Computed values

## orthorhombic TaTiSi2 (space group Cmmm)
PBE results
cell volume per atom: 15.3 Å³ per atom

## rhombohedral Mg3P2O8 (space group R-3m)
PBE results
cell volume per atom: 10.1 Å³ per atom
measured: Mg3P2O8 (P21/c): volume 12.18 Å³/atom (diffraction)

## Mg2Hg3ZnTe6 (space group Cm)
LDA results
cell volume per atom: 32.0 Å³ per atom

## monoclinic GeP (space group C2/m)
PET-OMAD-S+D3(BJ) (machine-learned potential) results
cell volume per atom: 18.6 Å³ per atom
measured: volume 20.75 Å³/atom (90 K, diffraction)

## orthorhombic In2AlAsSb2 (space group F222)
MACE-MPA-0 (machine-learned potential) results
cell volume per atom: 25.2 Å³ per atom

## orthorhombic BaSrPt2Sb6 (space group Amm2)
MACE-MPA-0 (machine-learned potential) results
cell volume per atom: 28.3 Å³ per atom

## MnP-type WP (space group Pnma)
PET-OMat-S (machine-learned potential) results
cell volume per atom: 14.7 Å³ per atom
measured: volume 14.39 Å³/atom (diffraction)

## Ca2NH (space group P-3m1)
PET-OMAD-S (machine-learned potential) results
cell volume per atom: 15.7 Å³ per atom
measured: Ca2NH (Fd-3m): volume 16.28 Å³/atom (293 K, diffraction)

## tetragonal NaLiCl2 (space group P4/mmm)
PBEsol results
cell volume per atom: 19.8 Å³ per atom

## HfPdNi2Ge2 (space group P4mm)
SevenNet-l3i5 (machine-learned potential) results
cell volume per atom: 14.9 Å³ per atom

## HfO2 (space group Pca21)
PW91 results
cell volume per atom: 11.4 Å³ per atom
measured: HfO2 (P21/c): volume 11.53 Å³/atom (diffraction)

## monoclinic MoGeSi (space group P2_1/m)
PBE results
cell volume per atom: 15.1 Å³ per atom

## monoclinic AlGaAs2 (space group Cm)
PET-MAD-S 1.6 (machine-learned potential) results
cell volume per atom: 22.9 Å³ per atom

## tetragonal WSi2 (space group I4/mmm)
PBE results
cell volume per atom: 13.7 Å³ per atom
measured: volume 13.48 Å³/atom (diffraction)

## fcc Li
AM05 results
cell volume per atom: 20.8 Å³ per atom
measured: volume 21.35 Å³/atom (diffraction)

## orthorhombic LaCoNi4 (space group Cmmm)
MACE-MPA-0 (machine-learned potential) results
cell volume per atom: 14.4 Å³ per atom